Computed values

| Crystal | Symmetry | Case | Functional | Remark | Result | measured |
|---|---|---|---|---|---|---|
| α-KHF2 | - | under 8 GPa | DFT (PBEsol) | - | relative volume change -15.89 % | - |
| Ti2AlC MAX phase | P63/mmc, No. 194 | - | DFT (r2SCAN) | - | V/N 14 Å3/atom | - |
| rock-salt TiC | Fm-3m | at 3 GPa | AM05 | - | V/N 10 Å3/atom | TiC (Fm-3m) at ambient pressure: volume = 10.13 Å³/atom (diffraction) |
| B2 GaRu | - | - | DFT (PBEsol) | - | density ρ 10.61 g/cm³; average nearest-neighbour interatomic distance 2.590 Å; lattice parameter a 2.990 Å; average distance from the Ga site to its 8 nearest neighbors 2.590 Å | a = 3.01 Å (diffraction) |
| fluorite-type NiSi2 | - | under 5 GPa | DFT (PBEsol) | - | lattice parameter a 5.338 Å; density ρ 5.016 g/cm³; average nearest-neighbour interatomic distance 2.311 Å; minimum first-shell distance around Si 2.311 Å; d_max from Si to its first coordination shell 2.311 Å; relative volume change -2.855 % | NiSi2 (cubic, Fm-3m) at ambient pressure: a = 5.416 Å, density = 4.803 g/cm³ |
| AuIn2 | Fm-3m, No. 225 | +1% [110] uniaxial strain | PET-MAD-S 1.6 (machine-learned potential) | - | strain energy 0.274 meV atom⁻¹; uniaxial stress σ (positive in tension) 0.400 GPa | - |
| Cs2AgSbCl6 double perovskite | Fm-3m, No. 225 | - | DFT (r2SCAN) | - | V/N 31 Å3/atom | volume = 30.32 Å³/atom (213 K, diffraction) |
| Sr2ZnN2 | I4/mmm, No. 139 | at the lattice parameters of Ca2ZnN2 | DFT (PBEsol) | - | theoretical minimum direct band gap 0.777 eV | - |
| Pb3Se2Te | P-3m1 | - | DFT (PBEsol) | without LO-TO splitting | highest-frequency Γ mode without LO–TO splitting 142 cm-1 | - |
| AlCu | P63/mmc, No. 194 | - | DFT-LDA | - | theoretical band gap E_g 0.0 eV | AlCu (C2/m): band gap = 0 eV (metallic, no gap) |
| hcp Os | - | under 6 GPa | DFT (r2SCAN) | - | density of states N(E) averaged over approximately E_F ± 0.2 eV 0.544 states/eV per atom; mean Fermi velocity ⟨v_F⟩ 8.343 10⁵ m/s; polarization-averaged intraband plasma energy 8.736 eV; intraband plasma energy for polarisation parallel to the basal plane 8.206 eV; Drude plasma energy ħω_p along the c axis 9.709 eV; mean ρ_0 × λ over crystal directions 5.524 10⁻¹⁶ Ω m² | - |
| LiNCO | R3m, No. 160 | - | DFT (PBEsol) | - | V/N 11 Å3/atom | - |